Computed values

Compound; Space group; Case; Method; Remark; Result; expt.
YZrF6; Fm-3m, cubic; [110] axis strained by +1.5%, remaining dimensions unchanged; PBEsol; -; "average DOS within approximately ±0.2 eV of the Fermi level 0.876 states/eV per atom; strain energy 1.651 meV/atom; uniaxial stress (tension positive) 1.747 GPa"; -
Ga5Al3Sb4As4; Amm2, orthorhombic; uniaxial strain ε = +1.5% along [100]; PET-OMat-S (machine-learned potential); without LO-TO splitting; highest-frequency Γ mode without LO–TO splitting 327 1/cm; -
BeO (beryllium monoxide); P4_2/mnm, tetragonal; -; PBEsol; without LO-TO splitting; highest-frequency Γ mode without LO–TO splitting 967 1/cm; BeO (bromellite, P63mc): highest zone-centre phonon 1097 cm⁻¹ (Raman)
Au3Cd; Pm-3m, cubic; -; r2SCAN; doubtful; mean Fermi velocity ⟨vF⟩ 11.96 10⁵ m/s; -
HfSe2IBr; C2; -; rVV10; -; "reciprocal of the direction-averaged inverse hole effective mass 1.328 m_e; Voigt–Reuss–Hill shear modulus 12.17 GPa; Young's modulus E in the Hill approximation 30.89 GPa; maximum phonon frequency at Γ (simulation cell) 287.3 1/cm; E_mix (ref. HfSe2I2 and HfSe2Br2, both C2/m) 9.102 meV/atom; Hill-averaged Poisson ratio 0.269"; -
Mg2Pb2SnS5; R3m, rhombohedral; uniaxial strain ε = +1.2% along [0001]; optB86b-vdW; -; calculated minimum vertical band gap 0.896 eV; -
SeF4 (selenium(IV) fluoride); P2_1, monoclinic; at 1 GPa; rVV10; -; "lattice parameter b 5.265 Å; calculated density 3.493 g/cm³; average distance from each atom to its closest neighbor 1.813 Å; minimum first-shell distance around Se 1.743 Å; largest Se–ligand distance in the first coordination shell 1.925 Å"; -
BaAu2SnTe4; I222, orthorhombic; -; WC; -; average volume per atom 32.8 A^3/atom; -
InAlAsSb; Pmm2, orthorhombic; -; MACE-MPA-0 (machine-learned potential); without LO-TO splitting; highest-frequency Γ mode without LO–TO splitting 310 1/cm; -
Ag2CdSiS4; Pmn21; +3.6% shear strain between [010] and [100]; HSE06; -; "calculated minimum vertical band gap 2.202 eV; strain energy 1.463 meV/atom; shear stress σs 0.576 GPa"; unstrained Ag2CdSiS4 (Pmn21): band gap 2.56 eV (powder, diffuse reflectance)
BaMgH2O2At2; Cm, monoclinic; -; HSE06; -; calculated minimum vertical band gap 3.352 eV; -
Cd2MnS3; P6_3mc, hexagonal; -; SOGGA; not the ground state; magnetization M 0.83 μB/atom; -
La5YMo2O12; P1, triclinic; -; WC; not the ground state; maximum site-projected spin moment 2.346 Bohr magnetons; -
Fr2Rb4I5Br; C2/m, monoclinic; -; r2SCAN; -; calculated band gap 4.24 eV; -
K2TiCl2I4; C2/m, monoclinic; keeping the K2HfCl2I4 lattice; HSE06; without LO-TO splitting; highest-frequency Γ mode without LO–TO splitting 360 1/cm; -
AgZn2AlS4; I-42m, tetragonal; -; SevenNet-l3i5+D3(BJ) (machine-learned potential); -; "single-crystal elastic constant C44 30.97 GPa; Hill-averaged Poisson ratio 0.365; longitudinal sound velocity vl (polycrystalline) 5.130 km s⁻¹; shear sound speed (polycrystalline) 2.367 km s⁻¹; θD from the mean sound velocity 291.6 K"; -
GaPGeS; P3m1, trigonal; -; PET-OMat-S+D3(BJ) (machine-learned potential); -; average volume per atom 21.1 A^3/atom; -
monoclinic zirconium(IV) oxide; -; -; r2SCAN; -; "one-third of the trace of the high-frequency dielectric tensor 4.854; static refractive index n(0) averaged over directions 2.203"; "refractive index 2.19 (baddeleyite, at 589 nm, single value); ZrO2 (phase not stated): electronic permittivity 4.8 (refractive index squared)"
ordered TiSb0.5P0.5; P6_3/mmc, hexagonal; keeping the Zr2SbP lattice; PBEsol; -; calculated band gap 0.00 eV; -
Ta4Au; Fmmm, orthorhombic; ε_biax = -1% in the (010) plane; PBEsol; -; average volume per atom 17.3 A^3/atom; -
Ga2AlSb3; Cmc2_1, orthorhombic; -; HISS; -; calculated band gap 1.24 eV; -
NaSeO4; P-1, triclinic; -; PBEsol; -; average volume per atom 14.4 A^3/atom; -
Cs2RbTlCl4; I4/mmm, tetragonal; uniaxial strain ε = +1% along [001]; PET-OMAD-S (machine-learned potential); -; "strain energy 0.395 meV/atom; uniaxial stress (tension positive) 0.335 GPa"; -
ordered NaBr0.5Cl0.5; P4/mmm, tetragonal; 1/1 SL; r2SCAN; -; average volume per atom 24.0 A^3/atom; -